hexagonal YGa2 (space group #191), Sn on the Ga site, 12.5% Sn by optB86b-vdW → density of states within about 0.4 eV of the Fermi level 0.385 states/eV per atom
BiSbI2Br4, nanosheet by HSE06 → calculated band gap 3.11 eV
ferroelectric LN by SevenNet-0 (machine-learned potential) → volume 11.1 Å³/atom [measured: volume = 10.62 Å³/atom (293 K, diffraction)]
monoclinic SiGe2N4 (space group #11), (010) face, 6.0 Å film by SevenNet-0 (machine-learned potential) → surface energy 2.02 J/m2
monoclinic ordered Ga0.75Al0.25P0.25As0.75 (space group #6), neutral antisite Ga on the P sublattice, 32-atom cell by SCAN (remark: doubtful: the moment doesn't fit the electron count, so bands are partly filled on this k-mesh) → net spin moment of the cell 0.738 μB, largest spin moment on one atom 0.099 μB
SnPtS2Se2 (space group Imm2) by PBEsol (remark: doubtful: it includes the strain energy of another functional's geometry) → formation energy -0.39 eV/atom
tetragonal MoGeSi (space group #107), (110) face, 6.9 Å film by PET-OMAD-S (machine-learned potential) → surface energy 1.91 J/m2
triclinic ordered Si0.5Ge1.5N2O (space group #1) by HSE06@PBE → calculated widest gap near the Fermi level 4.562 eV, calculated gap between filled and empty levels 4.562 eV
Zr3Si (space group P42/n), (100) surface, 10.9 Å film by r2SCAN → density of states within about 0.2 eV of the Fermi level 1.020 states/eV per atom
monoclinic CdPbO2 (space group #11), (010) face, 6.0 Å film by PBEsol → surface energy 0.44 J/m2
Al6As5Sb (space group P3m1), neutral As interstitial, 36-atom cell by PBE → largest shift of a host atom 0.972 Å
orthorhombic TiNbSi4 (space group #22), (110) face, 8.4 Å film by PBE → density of states within about 0.2 eV of the Fermi level 0.472 states/eV per atom
orthorhombic CoCuInSb (space group #31), As on the Sb site, 25% As by PBE → density of states within about 0.4 eV of the Fermi level 0.624 states/eV per atom
tetragonal BaZn2As2, (101) face, 11.7 Å film by PBEsol → calculated smallest direct gap 0.446 eV
rhombohedral PdNi (space group #166) by r2SCAN → density of states within about 0.2 eV of the Fermi level 0.580 states/eV per atom, mean Fermi velocity 4.913 10⁵ m/s, spin polarisation near the Fermi level -50.32 %, largest spin moment on one atom 1.015 μB
monoclinic ordered GaP0.5As0.25Sb0.25 (space group #8), (010) face, 10.0 Å film by LDA → ionization potential 5.08 eV
WN2 (space group P63/mmc), (11-20) surface, 4.4 Å film by PBE → work function 3.78 eV
cubic Si7C (space group #215), P on the Si site (next to 1 C), 1 in 28 by PBEsol → density of states within about 0.4 eV of the Fermi level 0.133 states/eV per atom
monoclinic hafnium dioxide (space group #14), (010) face, 5.2 Å film by PBE → calculated band gap 2.26 eV [measured: bulk HfO2 (monoclinic, P21/c): band gap = 5.7 eV]
2H-tin(IV) sulfide (space group #164), nanosheet, 2 layers by PBE+D3(BJ) → ionization potential 6.73 eV [measured: SnS2 (P-3m1): ionisation energy = 6.44 eV (single crystal, 300 K, slight surface contamination, possible band bending, XPS)]
monoclinic BiSbTe3 (space group #12), nanosheet, 1 layer by LDA → ionization potential 5.38 eV
WMoSe2Te2 (space group P3m1) by HSE06@PBE → calculated widest gap near the Fermi level 0.890 eV, calculated gap between filled and empty levels 0.890 eV
monoclinic As2SSe2 (space group #8), nanosheet, 2 layers by HSE06@PBE (remark: doubtful) → electron affinity 4.04 eV
PbSnSe3 (space group P3m1), sheet, 1 layer by rev-vdW-DF2 → formation energy -0.30 eV/atom